Experiment gives C10H14CoN4O8 (P-1) a volume of 9.38 Å³/atom (100 K, diffraction). According to r2SCAN+rVV10, C10H14CoN4O8 (space group P-1) has a cell volume per atom of 9 Å³ per atom.

According to r²SCAN, the Zr-Ti-Ru compound ZrTiRu (space group P4/nmm, tetragonal) has a cell volume per atom of 17 Å³ per atom.